DFT results

Calculations on YTiNi4Ga2 (P-6m2) with r²SCAN+rVV10 yield a formation enthalpy of -0.52 eV/atom.
Calculations on GeSi2Sn2 (R3m) (uniaxial [0001] strain of -1.6%) with r2SCAN yield a lowest zone-center optical phonon frequency (negative if imaginary) of 37.84 cm⁻¹.
Calculations on ZrSn3S7Se (R3m) with r2SCAN yield a harmonic mean of the directional hole effective masses of 1.029 m₀.
With HSE06, we obtain for TiWNi2Zn2 (P-3m1) a C33 of 396.7 GPa, a C44 of 54.33 GPa, a Voigt-Reuss-Hill Poisson ratio ν_VRH of 0.297, a longitudinal acoustic velocity (polycrystalline average) of 5.378 km/s, a transverse acoustic velocity vT in polycrystalline form of 2.891 km/s and a Debye temperature from elastic constants of 408.1 K.
With WC, we obtain for Br2OSr2 (Ibam) (remark: doubtful) a harmonic mean of the directional hole effective masses of 2.056 m₀.
Calculations on TiPtS3Te (P3m1) with r²SCAN+rVV10 (remark: without LO-TO splitting) yield a highest phonon wavenumber at q = 0 (without LO–TO splitting) of 362 cm⁻¹.
Calculations on In2Al4P3As3 (P3m1) (-2% biaxial strain in the (0001) plane) with r2SCAN yield an atomic volume of 22.7 Å³/atom.
With MACE-MPA-0 (machine-learned potential), we obtain for AlAuNb (P63/mmc) a Voigt–Reuss–Hill shear modulus of 53.58 GPa, a modulus of elasticity (Hill average) of 143.5 GPa, a C11 of 214.4 GPa, a C12 of 121.7 GPa, a C13 of 114.2 GPa and a C33 of 210.6 GPa.
Calculations on H4Sn (C2/c) (P = 1 GPa) with r²SCAN+D3(BJ) yield a calculated bandgap of 4.74 eV.
With r2SCAN, we obtain for SSe3Sn2 (P-1) (remark: doubtful: it includes the strain energy of another functional's geometry) a formation enthalpy of -0.44 eV/atom.
Calculations on Br4CaSn (C2/m) with LDA yield a harmonic mean of the directional hole effective masses of 0.713 m₀, a Voigt–Reuss–Hill shear modulus of 10.32 GPa, a modulus of elasticity (Hill average) of 26.64 GPa and a Voigt-Reuss-Hill Poisson ratio ν_VRH of 0.291.
With MS2, we obtain for omega-phase Zr an atomic volume of 22.8 Å³/atom. In experiments on Zr (Im-3m), the volume is 23.72 Å³/atom (diffraction).
Calculations on Sr2Si3Al5 (P-4m2) with r2SCAN yield an e-ph resistivity at room temperature (I ∥ ab) of 17.59 μΩ cm, a c-axis resistivity due to electron-phonon scattering at room temperature of 143.3 μΩ cm, an electron-phonon coupling parameter of 0.587 and a 300 K electron mean free path of 6.360 nm.
Calculations on Al3IrNiRhZr3 (P-6) with WC yield an electronic DOS in a window of about ±0.2 eV centered on the Fermi energy of 0.478 states/eV per atom.
With PBEsol, we obtain for Cd2Mg2STe3 (Cm) an atomic volume of 30.9 Å³/atom.
With MS-B86bl, we obtain for CaAg4P2 (Cmmm) (-1.6% biaxial strain in the (001) plane) a calculated bandgap of 0.00 eV.
Calculations on Cu2GaTi (Fm-3m) with PBEsol yield a formation enthalpy of -0.28 eV/atom.
Calculations on GeSc (Cmcm) with HSE06 (remark: without LO-TO splitting) yield a highest phonon wavenumber at q = 0 (without LO–TO splitting) of 271 cm⁻¹.
Calculations on Hf4AuN2S (P-6m2) with PET-OMat-S (machine-learned potential) yield a K0 of 166 GPa.
Calculations on Bi3GaIn2 (I-4m2) with PBEsol (remark: without LO-TO splitting) yield a highest phonon wavenumber at q = 0 (without LO–TO splitting) of 173 cm⁻¹.
Calculations on AgInSc (Amm2) with r2SCAN yield a mass per unit volume of 7.103 g/cc, an average nearest-neighbour interatomic distance of 2.878 Å, a cell parameter a of 3.228 Å, a b-axis lattice constant of 4.729 Å, a unit-cell parameter c of 8.198 Å and an average of the 10 shortest interatomic distances from the In site of 3.046 Å.
Calculations on AuNi2Y3 (P4/mmm) with r2SCAN yield an atomic volume of 20.5 Å³/atom.
With PBEsol, we obtain for HgMg2S4Zn (P3m1) (P = 1 GPa) a calculated direct gap Eg,dir of 1.143 eV.
With r2SCAN, we obtain for HfTiZn (P4/nmm) a mass per unit volume of 9.078 g/cc, an average nearest-neighbour interatomic distance of 2.791 Å, a cell parameter a of 3.152 Å, a unit-cell parameter c of 10.74 Å and an average of the 13 shortest interatomic distances from the Zn site of 2.960 Å.